DFT results

| Compound | Symmetry | Method | Remark | Result | measured |
|---|---|---|---|---|---|
| cementite (Fe3C) | - | r²SCAN+D4 | - | volume per atom 9.5 Å3/atom | volume 9.66 Å³/atom (20 K, diffraction) |
| chalcopyrite AgAlSe2 | I-42d | rVV10 | - | theoretical minimum vertical gap between the valence and conduction bands 0.87 eV | band gap 2.55 eV |
| monoclinic BaTi5O11 | #14 | r²SCANh | of the electrons alone, at long wavelengths | index of refraction (n) 2.25; refractive index anisotropy (Δn) 0.0667 | - |
| cubic NbC | - | OFR2 | - | longitudinal acoustic velocity (v_L) 8.70 km/s; v_T 5.18 km/s; Debye temp. 760 K | Debye temperature 742 K (from elastic constants, per gram-atom basis, average or preferred value) |